Simulation summary

Calculations on tetragonal PtCd in P4/mmm with HSE06 hybrid DFT yield a density of states within about 0.4 eV of the Fermi level of 0.205 states/eV per atom and a highest zone-centre vibration of the computed cell of 167.5 cm⁻¹.

Calculations on tetragonal HfO$_2$ in P4$_2$/nmc (-1.2% (001) biaxial strain) with BEEF-vdW yield a volume of 11.2 Å³/atom. Experiment gives unstrained HfO2 (P21/c) a volume of 11.53 Å³/atom (diffraction).

With GGA-PBEsol, we obtain for cubic Hf$_4$BN$_3$ in Pm$\bar{3}$m a volume of 11.8 Å³/atom.

Calculations on tetragonal GaTaZr in P4/nmm with r2SCAN+rVV10 (remark: doubtful: it includes the strain energy of another functional's geometry) yield an energy of formation of -0.47 eV/atom.